C4H12GaNO (P21/c): calculated and measured properties

Volume. Calculations give 8.59 Å³/atom with r²SCAN+rVV10. Experiment gives 9.16 Å³/atom (153 K, diffraction).